Simulation summary

compound & symmetry & case & functional & remark & formation energy per atom [eV/atom] & experiment \\
\hline
Nb4VCr2N7 & C2/m, monoclinic & - & MACE-MPA-0 (machine-learned potential) & - & -0.8 & - \\
SnHf3Ge4 & P3m1, trigonal & - & DFT-PBE & - & 0.2 & - \\
InGa3Te2Se2 & P3m1 & - & r2SCAN+D3(BJ)-ATM & - & -0.5 & - \\
AuAg2I3 & Cmcm & - & SevenNet-0 (machine-learned potential) & doubtful: it relaxed to a cell whose proportions differ from the given one's by over 8% & -0.2 & - \\
Zn2LaSbO6 & R-3 & - & DFT-PBEsol & - & -2.0 & - \\
ScNbSi2 & Pmc21, orthorhombic & - & PET-OMAD-S (machine-learned potential) & - & -0.8 & - \\
VSnSe4 & - & free-standing 2D crystal & DFT-PBE & doubtful: it includes the strain energy of another functional's geometry & -0.4 & - \\
FePtPdNi & Pmmm, orthorhombic & - & PET-OMat-S (machine-learned potential) & - & -0.1 & - \\
InGaPSb & Pmm2 & - & DFT-PBEsol & doubtful: it includes the strain energy of another functional's geometry & -0.1 & - \\
Rb2Cu2SeTe & P4mm, tetragonal & - & PET-OMAD-S (machine-learned potential) & - & -0.5 & - \\
Na2NBr & P-6m2, hexagonal & - & DFT (r2SCAN) & - & -0.9 & - \\
WMoSe4 & P-6m2 & - & DFT (LDA) & - & -0.7 & - \\
Si4Ge3C & P-43m, cubic & - & LAK & doubtful: it includes the strain energy of another functional's geometry & 0.3 & - \\
NbP & P63/mmc & started as NiAs type & DFT-PBE & - & -1.0 & - \\
GeCdZn2O4 & Pm, monoclinic & - & DFT-PBEsol & - & -1.2 & - \\
ZnSnH6 & Imma, orthorhombic & - & DFT-PBE & - & 0.3 & - \\
KAgGeF6 & F-43m & - & PBE+D3(BJ) & - & -2.2 & - \\
WCrO6 & P4mm, tetragonal & - & DFT-PBE & - & -1.8 & - \\
ordered Sn0.2Ge0.4Si0.4 & R3m, rhombohedral & - & DFT-PBE & - & 0.1 & - \\
MgReAs2 & R3m, rhombohedral & - & PET-OMAD-S (machine-learned potential) & - & 0.4 & - \\
CuS2 & P63/mmc, hexagonal & - & DFT (LDA) & doubtful: it includes the strain energy of another functional's geometry & 0.0 & - \\
Bi4Se3S3 & - & sheet & DFT-PBEsol & - & -0.2 & - \\
M'-YTaO4 & P2/c & started as P2/c & SevenNet-l3i5+D3(BJ) (machine-learned potential) & - & -3.3 & formation enthalpy = -2067 kJ/mol (M' monoclinic, powder, 298 K, oxide melt solution calorimetry with literature oxide enthalpies) \\
Sn3Sb5 & P4mm, tetragonal & - & PET-MAD-S 1.6 (machine-learned potential) & - & 0.0 & - \\
ordered Ta0.5Nb0.5O2 & P-421m, tetragonal & - & DFT (LDA) & doubtful: it includes the strain energy of another functional's geometry & -3.1 & - \\
SiO2 & Ima2 & - & DFT-PBEsol & - & -2.9 & SiO2 (phase not stated): formation enthalpy = -3.147 eV/atom (298 K) \\
WSe3 & P21/c, monoclinic & - & DFT-PBE & - & -0.1 & - \\
HfZr3Si4S4 & I4mm, tetragonal & - & SCAN & doubtful: it includes the strain energy of another functional's geometry & -1.3 & - \\
cubic perovskite YAlO3 & - & - & DFT (r2SCAN) & - & -3.6 & YAlO3 (perovskite, Pnma): formation enthalpy = -1813.4 kJ/mol (298 K) \\
HfSnSi2O8 & P2, monoclinic & - & DFT-PBEsol & doubtful: it includes the strain energy of another functional's geometry & -2.5 & - \\
ordered MoS0.5Se1.5 & P3m1, trigonal & - & PBE+D3(BJ) & - & -0.8 & - \\
BaNi2PAs & P4mm & - & MACE-MPA-0 (machine-learned potential) & - & -0.7 & - \\